First-principles data

Calculations on a palladium-for-ruthenium substitution in rhombohedral Al4NiRu in No. 166 (1 of 4 replaced) with LDA (VWN) yield a near-Fermi-level density of states (DOS, window half-width ≈ 0.4 eV) of 0.471 states/eV per atom.
With PBE+D3(BJ), we obtain for monoclinic SnTiSSe3 in No. 6 a bulk modulus K of 33 GPa.
With r2SCAN+rVV10, we obtain for a boron-for-carbon substitution (next to 2 Ta and 4 W) in orthorhombic W3TaC4 in No. 25 (1 of 16 replaced) (remark: doubtful: it includes the strain energy of another functional's geometry) a substitution energy E_sub of 1.21 eV.
With DFT (PBEsol), we obtain for the (110) surface of TaNbC2 in P4/mmm (8.9 Å film) a near-Fermi-level density of states (DOS, window half-width ≈ 0.2 eV) of 0.383 states/eV per atom.
With MACE-MPA-0 (machine-learned potential), we obtain for a freestanding sheet of trigonal FeCl3 in No. 149 (1L nanosheet) (remark: doubtful: it includes the strain energy of another functional's geometry) a ΔE_f of -0.84 eV atom⁻¹.
Calculations on the (001) face of orthorhombic V2B3 in No. 63 (d_slab = 10.4 Å) with DFT (r2SCAN) yield a workfunction of 4.76 eV.
Calculations on an antimony-for-germanium substitution (site 3 of 4) in monoclinic Ge4Si3C3 in No. 8 (1 of 12 replaced) with r2SCAN+D3(BJ) (remark: doubtful: it includes the strain energy of another functional's geometry) yield a substitution energy E_sub of 1.58 eV.
Calculations on monoclinic MoWCrO9 in No. 10 with PET-MAD-S 1.6 (machine-learned potential) yield a volume per atom of 14.2 Å3/atom.
With PBE+D3(BJ), we obtain for trigonal C2As2Te in No. 164 (remark: without LO-TO splitting) a highest optical phonon frequency at Γ of 594 cm-1.
Calculations on a freestanding sheet of Sc3BiSe2Te2S2 with PBE+SOC (remark: doubtful) yield an IP of 5.70 eV.
With PW91, we obtain for a neutral H interstitial in CrSi in P213 (32-atom cell, Cr-rich) (remark: doubtful: it includes the strain energy of another functional's geometry) a formation energy of 0.26 eV.
With DFT (PBE), we obtain for As substituting for S (site 1 of 4) in NaLiMn2S4 in Pmm2 (6.25% As) (remark: not the ground state) a net spin magnetic moment per cell of 30.54 Bohr magnetons and a max. atomic spin moment m_s of 3.850 Bohr magnetons.
With DFT (r2SCAN), we obtain for a thin film exposing the (11-20) face of AlSrGe (roughly 11 angstroms thick, using the ordered phase's crystallographic axes, outermost aluminum atoms replaced by copper) a workfunction of 3.26 eV.
With r2SCAN+rVV10, we obtain for a freestanding sheet of ε-InSe (3-layer slab) a calculated smallest direct gap of 1.187 eV. In the lab, InSe (P-6m2) shows an optical gap of 1.9 eV (film, 2 layers, 300 K, photoluminescence).
With DFT-LDA, we obtain for the (010) face of monoclinic InAl5P3As3 in No. 8 (d_slab = 6.0 Å) an electron affinity (EA) of 5.16 eV.
With DFT (PBEsol), we obtain for Ba2Sr3Ta2Nb2O15 in P3m1 a hole eff. mass (directional harmonic avg.) of 1.440 m₀, an isotropic shear modulus μ (Hill approximation) of 35.84 GPa, an isotropic Young's modulus in the Voigt–Reuss–Hill (VRH) scheme of 98.46 GPa and a highest Γ-point phonon frequency of the simulation cell of 860.8 cm-1.
With DFT (PBEsol), we obtain for TaVH in Cm a volume per atom of 11.1 Å3/atom.
With DFT (PBEsol), we obtain for the (110) face of tetragonal CuAl in No. 123 (d_slab = 4.0 Å) a nearest-neighbor distance averaged over all atoms of 2.518 Å, a height difference between the highest and lowest nuclei in the film of 2.145 Å and a shortest interatomic distance d_min of 2.413 Å.
With DFT (r2SCAN), we obtain for the (11-20) surface of VSiC2 in P3m1 (4.7 Å film) a near-Fermi-level density of states (DOS, window half-width ≈ 0.2 eV) of 0.368 states/eV per atom.
With r2SCAN+rVV10, we obtain for a neutral vacant lead site (site 1 of 2) in orthorhombic SnPbO2 in No. 25 (relative to the pure elements, supercell of 24 atoms) (remark: doubtful: it includes the strain energy of another functional's geometry) a formation energy of 2.93 eV.
Calculations on a (110) film of MnFePdSi (about 8 Å thick, with Co for the outermost Fe) with DFT (PBEsol) yield a near-Fermi-level density of states (DOS, window half-width ≈ 0.2 eV) of 0.615 states/eV per atom, a spin polarization near E_F of 19.34 % and a max. atomic spin moment m_s of 3.691 Bohr magnetons.
Calculations on a thin film exposing the (0001) face of ordered Mg0.75Cd0.25 (about 10 Å thick, with palladium in place of the outermost cadmium) with WC (remark: doubtful) yield a near-Fermi-level density of states (DOS, window half-width ≈ 0.2 eV) of 0.484 states/eV per atom.
With SCAN, we obtain for the (111) face of antifluorite Li2Te in No. 225 (d_slab = 14.9 Å) (remark: doubtful: it includes the strain energy of another functional's geometry) an E_surf of 0.27 J/m².
Calculations on tetragonal Th4O4SeS3 in No. 107 with r2SCAN+D3(BJ) yield an orientationally averaged electronic relative permittivity ε_r,∞ of 6.897 and a zero-frequency electronic refractive index (directional average) of 2.626.